Within Boltzmann equation in the hybrid HSE06, trigonal Mg2VO3 (space group P-3m1) is found to have a ratio of coherences' conductivity κC to total lattice thermal conductivity at 300 K (Boltzmann equation, HSE06) of 0.82 % and a HSE06 mean relative line width of the phonon modes at 300 K from the Peierls-Boltzmann equation of 0.63 %.
monoclinic Cu2HgSiTe2Se2 (space group C2) was studied in Boltzmann equation in the hybrid HSE06, where its ratio of coherences' conductivity κC to total lattice thermal conductivity at 300 K (Boltzmann equation, HSE06) equals 5.29 %, its κL,max/κL,min at 300 K (HSE06, BTE) equals 1.31, its smallest eigenvalue of κ_lat (HSE06, phonon BTE, T = 300 K) equals 1.36 W/m·K, its HSE06 mean relative line width of the phonon modes at 300 K from the Peierls-Boltzmann equation equals 3.38 % and its average lattice thermal conductivity at 300 K (HSE06) equals 1.62 W/m·K.
Within Boltzmann equation in the hybrid HSE06, monoclinic YScO2(O2) (space group Cm) is found to have a ratio of coherences' conductivity κC to total lattice thermal conductivity at 300 K (Boltzmann equation, HSE06) of 2.09 %, a κL,max/κL,min at 300 K (HSE06, BTE) of 1.26, a smallest eigenvalue of κ_lat (HSE06, phonon BTE, T = 300 K) of 10.18 W/m·K, a HSE06 mean relative line width of the phonon modes at 300 K from the Peierls-Boltzmann equation of 1.70 %, an average lattice thermal conductivity at 300 K from the Boltzmann transport equation (HSE06) of 11.47 W/m·K and an average lattice thermal conductivity at 300 K for a grain size of 20 nm (HSE06) of 4.9 W/m·K.
Within Boltzmann equation in the hybrid HSE06, MgGaVO4 (space group P4122) is found to have a ratio of coherences' conductivity κC to total lattice thermal conductivity at 300 K (Boltzmann equation, HSE06) of 2.02 % and a HSE06 mean relative line width of the phonon modes at 300 K from the Peierls-Boltzmann equation of 0.85 %.
Within Boltzmann equation in the hybrid HSE06, Na2GeS3 (space group P21/c) is found to have a ratio of coherences' conductivity κC to total lattice thermal conductivity at 300 K (Boltzmann equation, HSE06) of 26.81 %, a κL,max/κL,min at 300 K (HSE06, BTE) of 1.60, a phonon thermal conductivity κph at 300 K in the direction of poorest heat conduction, calculated with HSE06 of 0.639 W/m·K, a HSE06 mean relative line width of the phonon modes at 300 K from the Peierls-Boltzmann equation of 7.60 % and an average lattice thermal conductivity at 300 K from the Boltzmann transport equation (HSE06) of 0.82 W/m·K.
monoclinic Gd2MoO6 was studied in Boltzmann equation in the hybrid HSE06, where its ratio of coherences' conductivity κC to total lattice thermal conductivity at 300 K (Boltzmann equation, HSE06) equals 23.00 % and its HSE06 mean relative line width of the phonon modes at 300 K from the Peierls-Boltzmann equation equals 2.70 %.
In experiments on ScBO3 (R-3c), the thermal conductivity is 23 W/(m K) (along c, 300 K, absolute steady-state longitudinal heat flow). Within Boltzmann equation in the hybrid HSE06, calcite-type ScBO3 (space group R-3c) is found to have a ratio of coherences' conductivity κC to total lattice thermal conductivity at 300 K (Boltzmann equation, HSE06) of 2.00 %, a κL,max/κL,min at 300 K (HSE06, BTE) of 1.06, a smallest eigenvalue of κ_lat (HSE06, phonon BTE, T = 300 K) of 17.74 W/m·K, a HSE06 mean relative line width of the phonon modes at 300 K from the Peierls-Boltzmann equation of 1.10 % and an average lattice thermal conductivity at 300 K (HSE06) of 18.45 W/m·K.
double perovskite Ba2InNbO6 was studied in Boltzmann equation in the hybrid HSE06, where its ratio of coherences' conductivity κC to total lattice thermal conductivity at 300 K (Boltzmann equation, HSE06) equals 8.54 %, its κL,max/κL,min at 300 K (HSE06, BTE) equals 1.00, its smallest eigenvalue of κ_lat (HSE06, phonon BTE, T = 300 K) equals 4.92 W/m·K, its HSE06 mean relative line width of the phonon modes at 300 K from the Peierls-Boltzmann equation equals 2.70 % and its average lattice thermal conductivity at 300 K (HSE06) equals 4.92 W/m·K.
Within Boltzmann equation in the hybrid HSE06, rhombohedral CaTi(BO3)2 (space group R-3) is found to have a ratio of coherences' conductivity κC to total lattice thermal conductivity at 300 K (Boltzmann equation, HSE06) of 4.50 %, a κL,max/κL,min at 300 K (HSE06, BTE) of 1.71, a smallest eigenvalue of κ_lat (HSE06, phonon BTE, T = 300 K) of 5.80 W/m·K, a HSE06 mean relative line width of the phonon modes at 300 K from the Peierls-Boltzmann equation of 1.55 % and an average lattice thermal conductivity at 300 K (HSE06) of 8.54 W/m·K.
orthorhombic Cd4SeS3 (space group Pmn21) was studied in Boltzmann equation in the hybrid HSE06, where its ratio of coherences' conductivity κC to total lattice thermal conductivity at 300 K (Boltzmann equation, HSE06) equals 1.31 %, its κL,max/κL,min at 300 K (HSE06, BTE) equals 1.15, its smallest eigenvalue of κ_lat (HSE06, phonon BTE, T = 300 K) equals 9.96 W/m·K, its HSE06 mean relative line width of the phonon modes at 300 K from the Peierls-Boltzmann equation equals 1.52 %, its average lattice thermal conductivity at 300 K from the Boltzmann transport equation (HSE06) equals 10.58 W/m·K and its average lattice thermal conductivity at 300 K for a grain size of 20 nm (HSE06) equals 1.74 W/m·K.
Within Boltzmann equation in the hybrid HSE06, CoGa2S4 (space group I-4) is found to have a ratio of coherences' conductivity κC to total lattice thermal conductivity at 300 K (Boltzmann equation, HSE06) of 0.34 % and a HSE06 mean relative line width of the phonon modes at 300 K from the Peierls-Boltzmann equation of 0.64 %.
Within Boltzmann equation in the hybrid HSE06, orthorhombic TlCuHfSe3 (space group Cmcm) is found to have a ratio of coherences' conductivity κC to total lattice thermal conductivity at 300 K (Boltzmann equation, HSE06) of 20.41 %, a κL,max/κL,min at 300 K (HSE06, BTE) of 4.50, a smallest eigenvalue of κ_lat (HSE06, phonon BTE, T = 300 K) of 0.25 W/m·K, a HSE06 mean relative line width of the phonon modes at 300 K from the Peierls-Boltzmann equation of 6.76 % and an average lattice thermal conductivity at 300 K (HSE06) of 0.759 W/m·K.
Within Boltzmann equation in the hybrid HSE06, Ba3MnNb2O9 (space group P-3m1) is found to have a ratio of coherences' conductivity κC to total lattice thermal conductivity at 300 K (Boltzmann equation, HSE06) of 18.10 % and a HSE06 mean relative line width of the phonon modes at 300 K from the Peierls-Boltzmann equation of 3.13 %.
Within Boltzmann equation in the hybrid HSE06, trigonal Y2O2Se (space group P-3m1) is found to have a ratio of coherences' conductivity κC to total lattice thermal conductivity at 300 K (Boltzmann equation, HSE06) of 0.95 %, a κL,max/κL,min at 300 K (HSE06, BTE) of 1.15, a smallest eigenvalue of κ_lat (HSE06, phonon BTE, T = 300 K) of 12.86 W/m·K, a HSE06 mean relative line width of the phonon modes at 300 K from the Peierls-Boltzmann equation of 1.22 % and an average lattice thermal conductivity at 300 K (HSE06) of 14.12 W/m·K.
Within Boltzmann equation in the hybrid HSE06, double perovskite Sr2ScTaO6 (space group P21/c) is found to have a ratio of coherences' conductivity κC to total lattice thermal conductivity at 300 K (Boltzmann equation, HSE06) of 17.00 %, a κL,max/κL,min at 300 K (HSE06, BTE) of 1.08, a smallest eigenvalue of κ_lat (HSE06, phonon BTE, T = 300 K) of 3.33 W/m·K, a HSE06 mean relative line width of the phonon modes at 300 K from the Peierls-Boltzmann equation of 2.90 % and an average lattice thermal conductivity at 300 K (HSE06) of 3.5 W/m·K.
Within Boltzmann equation in the hybrid HSE06, orthorhombic AgGeON (space group Pmc21) is found to have a ratio of coherences' conductivity κC to total lattice thermal conductivity at 300 K (Boltzmann equation, HSE06) of 1.05 %, a κL,max/κL,min at 300 K (HSE06, BTE) of 2.00, a smallest eigenvalue of κ_lat (HSE06, phonon BTE, T = 300 K) of 10.50 W/m·K, a HSE06 mean relative line width of the phonon modes at 300 K from the Peierls-Boltzmann equation of 1.53 % and an average lattice thermal conductivity at 300 K (HSE06) of 15.2 W/m·K.
Experiment gives BaY2O4 (Pnma) a thermal conductivity of 3.9 W/(m K) (polycrystal, 88% dense, 298 K, laser flash with Neumann-Kopp heat capacity). Within Boltzmann equation in the hybrid HSE06, orthorhombic BaY2O4 (space group Pnma) is found to have a ratio of coherences' conductivity κC to total lattice thermal conductivity at 300 K (Boltzmann equation, HSE06) of 8.01 %, a κL,max/κL,min at 300 K (HSE06, BTE) of 2.63, a smallest eigenvalue of κ_lat (HSE06, phonon BTE, T = 300 K) of 3.10 W/m·K, a mean relative phonon linewidth at 300 K (HSE06) of 2.3 % and an average lattice thermal conductivity at 300 K from the Boltzmann transport equation (HSE06) of 4.97 W/m·K.
Within Boltzmann equation in the hybrid HSE06, monoclinic GaAl2N3 (space group Cm) is found to have a ratio of coherences' conductivity κC to total lattice thermal conductivity at 300 K (Boltzmann equation, HSE06) of 0.10 %, a κL,max/κL,min at 300 K (HSE06, BTE) of 1.48, a smallest eigenvalue of κ_lat (HSE06, phonon BTE, T = 300 K) of 104.53 W/m·K, a HSE06 mean relative line width of the phonon modes at 300 K from the Peierls-Boltzmann equation of 0.27 %, an average lattice thermal conductivity at 300 K from the Boltzmann transport equation (HSE06) of 129.11 W/m·K and an average lattice thermal conductivity at 300 K for a grain size of 50 nm (HSE06) of 24.5 W/m·K.
Within Boltzmann equation in the hybrid HSE06, PdSO4 (space group C2/c) is found to have a ratio of coherences' conductivity κC to total lattice thermal conductivity at 300 K (Boltzmann equation, HSE06) of 3.34 %, a κL,max/κL,min at 300 K (HSE06, BTE) of 2.21, a smallest eigenvalue of κ_lat (HSE06, phonon BTE, T = 300 K) of 4.60 W/m·K, a mean relative phonon linewidth at 300 K (HSE06) of 2.2 % and an average lattice thermal conductivity at 300 K (HSE06) of 7.54 W/m·K.
Within Boltzmann equation in the hybrid HSE06, orthorhombic Ba2Sc2O5 (space group Pbam) is found to have a ratio of coherences' conductivity κC to total lattice thermal conductivity at 300 K (Boltzmann equation, HSE06) of 12.64 %, a κL,max/κL,min at 300 K (HSE06, BTE) of 1.24, a smallest eigenvalue of κ_lat (HSE06, phonon BTE, T = 300 K) of 3.44 W/m·K, a mean relative phonon linewidth at 300 K (HSE06) of 2.8 % and an average lattice thermal conductivity at 300 K from the Boltzmann transport equation (HSE06) of 3.75 W/m·K.
Within Boltzmann equation in the hybrid HSE06, Ga4GeSb2Te (space group I-42m) is found to have a ratio of coherences' conductivity κC to total lattice thermal conductivity at 300 K (Boltzmann equation, HSE06) of 0.70 %, a κL,max/κL,min at 300 K (HSE06, BTE) of 1.12, a smallest eigenvalue of κ_lat (HSE06, phonon BTE, T = 300 K) of 12.01 W/m·K, a HSE06 mean relative line width of the phonon modes at 300 K from the Peierls-Boltzmann equation of 0.73 % and an average lattice thermal conductivity at 300 K (HSE06) of 12.99 W/m·K.
tetragonal Zn2SnGeP4 (space group I-4) was studied in Boltzmann equation in the hybrid HSE06, where its ratio of coherences' conductivity κC to total lattice thermal conductivity at 300 K (Boltzmann equation, HSE06) equals 0.00 %, its κL,max/κL,min at 300 K (HSE06, BTE) equals 1.00, its smallest eigenvalue of κ_lat (HSE06, phonon BTE, T = 300 K) equals 32.75 W/m·K, its HSE06 mean relative line width of the phonon modes at 300 K from the Peierls-Boltzmann equation equals 0.60 % and its average lattice thermal conductivity at 300 K (HSE06) equals 32.8 W/m·K.
Within Boltzmann equation in the hybrid HSE06, orthorhombic ScAsTe (space group Pnma) is found to have a ratio of coherences' conductivity κC to total lattice thermal conductivity at 300 K (Boltzmann equation, HSE06) of 3.23 %, a κL,max/κL,min at 300 K (HSE06, BTE) of 1.59, a phonon thermal conductivity κph at 300 K in the direction of poorest heat conduction, calculated with HSE06 of 4.07 W/m·K, a HSE06 mean relative line width of the phonon modes at 300 K from the Peierls-Boltzmann equation of 0.98 % and an average lattice thermal conductivity at 300 K from the Boltzmann transport equation (HSE06) of 5.13 W/m·K.
Within Boltzmann equation in the hybrid HSE06, rhombohedral Sc2(CN2)3 (space group R-3c) is found to have a ratio of coherences' conductivity κC to total lattice thermal conductivity at 300 K (Boltzmann equation, HSE06) of 9.55 %, a κL,max/κL,min at 300 K (HSE06, BTE) of 1.48, a smallest eigenvalue of κ_lat (HSE06, phonon BTE, T = 300 K) of 4.91 W/m·K, a HSE06 mean relative line width of the phonon modes at 300 K from the Peierls-Boltzmann equation of 2.09 %, an average lattice thermal conductivity at 300 K from the Boltzmann transport equation (HSE06) of 5.69 W/m·K and an average lattice thermal conductivity at 300 K for a grain size of 20 nm (HSE06) of 3 W/m·K.